* WMo3O12 (space group Pm), +2% biaxial strain in the (001) plane: rev-vdW-DF2 volume 12.9 Å^3/atom
* WZ GaAs: GFN1-xTB (tight binding) volume 24.1 Å^3/atom [experiment: GaAs (F-43m): volume 22.59 Å³/atom (diffraction)]
* monoclinic ordered W0.5Mo0.5Se2 (space group P21/m), -2.4% strain applied along the [100] axis: SevenNet-l3i5+D3(BJ) (machine-learned potential) volume 20.5 Å^3/atom
* Fe (space group I4/mmm): EAM (force field) (remark: doubtful) volume 12.2 Å^3/atom [experiment: Fe (Im-3m): volume 11.77 Å³/atom (300 K, diffraction)]
* monoclinic ordered Mg0.4Zn0.6O (space group Cm), (001) in-plane biaxial strain of +1.2%: rigid-ion Morse (force field) volume 11.9 Å^3/atom
* cubic Mn15Fe8B6 (space group Fm-3m): PBE volume 9.9 Å^3/atom
* monoclinic GaAl2N3 (space group Cm), 50% unlike-species pairs, Cm ordering: r²SCAN volume 10.7 Å^3/atom
* hexagonal BiTeCl (space group P63mc): PBE+D3(BJ) volume 32.4 Å^3/atom
* orthorhombic GeSc2Se2Te2 (space group Imm2), at 2 GPa: PBEsol volume 24.5 Å^3/atom
* cubic Laves phase HfZn2: r²SCAN volume 16.1 Å^3/atom [experiment: volume 16.34 Å³/atom (diffraction)]
* trigonal Se (space group P3221), at 2 GPa: PBE+D3 volume 23.6 Å^3/atom [experiment: Se (P3221) at ambient pressure: volume 27.10 Å³/atom (diffraction)]
* Ta3VO10 (space group Amm2), +1.6% biaxial strain in the (001) plane: r²SCAN volume 16.6 Å^3/atom
* orthorhombic ordered Sn0.3Ge0.3Si0.4 (space group Imm2): PBE volume 25.7 Å^3/atom
* tetragonal WReO6 (space group P4/mmm): revPBE volume 13.8 Å^3/atom
* orthorhombic Ga2AlAs3 (space group Imm2): LDA volume 22.3 Å^3/atom
* monoclinic ordered Mg0.5Cd0.25Hg0.25Te (space group Cm), (001) in-plane biaxial strain of -0.75%: MACE-MPA-0 (machine-learned potential) volume 35.6 Å^3/atom